First-principles data

- rhombohedral Zn2HgCdS4 [R3m, no. 160]: hybrid DFT (HSE06) computed direct band gap 1.652 eV
- orthorhombic Zn3BeS2Se2 [Cmm2, no. 35], -0.5% equibiaxial strain in (001): hybrid DFT (HSE06) computed direct band gap 3.276 eV
- tetragonal Mg4Rb2KCsP4 [I4mm, no. 107], +2% equibiaxial strain in (100): hybrid DFT (HSE06) computed direct band gap 2.123 eV
- CsNaZn2P2 [P-3m1]: GW (G0W0@r2SCAN) computed direct band gap 1.707 eV
- PbWO5 [Cm]: DD-r2SCANH computed direct band gap 2.739 eV
- tetragonal magnesium boronitride (Mg3BN3) [P4/mmm, no. 123], (001) biaxial strain, ε∥ = +3%, ε⊥ = 0: r2SCAN0 computed direct band gap 2.335 eV, strain energy 17.24 meV/atom, average of the two in-plane principal stresses (tension taken as positive) 8.398 GPa
- Ga6PAs5 [C222]: hybrid DFT (HSE06) computed direct band gap 1.588 eV
- rhombohedral SnPb6S7 [R-3m, no. 166]: hybrid DFT (HSE06) computed direct band gap 0.653 eV
- CaP4 [P21/c]: r2SCAN+D4 computed direct band gap 1.153 eV
- orthorhombic Bi2Mg4AsPO12 [Amm2, no. 38], pressure: 6 GPa: M06-SX computed direct band gap 5.460 eV
- hexagonal BaHSI [P63mc, no. 186]: WC computed direct band gap 4.061 eV
- monoclinic barium metatantalate (BaTa2O6) [C2/m, no. 12]: hybrid DFT (HSE06) computed direct band gap 5.731 eV; vs lab value: BaTa2O6 (tetragonal, P4/mbm): band gap = 3.8 eV
- cubic BiSrNa [F-43m, no. 216]: DD-PBE0 computed direct band gap 1.475 eV
- monoclinic Ga2Au2Se3S [Pm, no. 6], using the Au2Al2Se3S cell parameters: HSE06+D3 computed direct band gap 2.065 eV
- rhombohedral ZrIn3Sc3Se8 [R-3m, no. 166]: hybrid DFT (HSE06) computed direct band gap 0.495 eV
- cubic RuScNaH6 [F-43m, no. 216], using the NaYRuH6 cell parameters: evGW0@r2SCAN computed direct band gap 3.761 eV
- alpha-Si3N4 [P31c], +4.5% shear strain between [0001] and [11-20]: GW (G0W0@r2SCAN) computed direct band gap 6.518 eV; vs lab value: unstrained Si3N4 (P31c): optical gap = 5.6 eV (powder, diffuse reflectance edge)
- monoclinic Ga2HgS2Se2 [C2, no. 5], pressure: 2 GPa: DD-RSH-CAM computed direct band gap 2.588 eV
- cubic SnPdZr [F-43m, no. 216]: SCAN0 computed direct band gap 2.440 eV
- tetragonal AlGa2In3P6 [P-4m2, no. 115]: HISS computed direct band gap 2.438 eV
- Al5P2As3 [I-4m2]: hybrid DFT (HSE06) computed direct band gap 2.221 eV, directional harmonic mean hole mass ⟨1/mh*⟩⁻¹ 0.298 m_0
- NaAgCdSnS4 [I-4], on the lattice of NaAgZnSnS4: DFT (r2SCAN) computed direct band gap 1.512 eV
- trigonal TiTlLiF6 [P312, no. 149]: mTASK computed direct band gap 4.967 eV
- cubic BiK2IO6 [Fm-3m, no. 225]: hybrid DFT (HSE06) (remark: doubtful: two programs disagree under PBEsol) computed direct band gap 3.298 eV
- tetragonal Cu2CaSiSe4 [I-42m, no. 121]: GW (G0W0@HSE06) (remark: doubtful: the k-mesh, or the interpolation on it, may be too coarse) computed direct band gap 2.510 eV
- orthorhombic GaAlPBi [Pmm2, no. 25]: hybrid DFT (HSE06) computed direct band gap 0.392 eV
- InGa4P3Sb2 [R3m]: hybrid DFT (HSE06) computed direct band gap 0.174 eV
- trigonal TlCaO6I [P312, no. 149], using the BaTlO6I cell parameters: DFT (r2SCAN) computed direct band gap 1.880 eV
- β-plumbous oxide [Pbcm, no. 57]: hybrid DFT (HSE06) computed direct band gap 3.263 eV; vs lab value: PbO (P4/nmm): smallest direct gap = 2.84 eV (300 K, optical absorption)
- tetragonal Be4CsP3 [P4/mmm, no. 123], uniaxial strain ε = -1% along [100]: hybrid DFT (HSE06) computed direct band gap 1.527 eV
- triclinic Ga2AsPSe6Te2 [P1, no. 1]: HLE16 computed direct band gap 0.882 eV
- SrNbNO2 [P4mm]: DFT (r2SCAN) computed direct band gap 2.238 eV; vs lab value: SrNbNO2 (perovskite, I4/mcm): band gap = 1.8 eV (powder, UV-vis diffuse reflectance spectroscopy)